Computed values

Task: estimate the PBEsol result for the Ru-Co-Sn compound Ru2CoSn (space group Fm-3m).
Answer: V/N 14.3 Å^3/atom

Task: estimate the r2SCAN result for TiHf2CN2 (space group Imm2) (+0.75% biaxial strain in the (001) plane).
Answer: V/N 11.3 Å^3/atom

Task: estimate the PBEsol result for TaSiC2 (space group P6_3mc) (+0.75% biaxial strain in the (0001) plane).
Answer: V/N 12.3 Å^3/atom

Task: estimate the SevenNet-l3i5+D3(BJ) (machine-learned potential) result for BaTiO3 (barium titanium oxide) (space group Amm2) (at 6 GPa).
Answer: V/N 12.5 Å^3/atom
Experiment gives BaTiO3 (Amm2) at ambient pressure a volume of 12.85 Å³/atom (diffraction).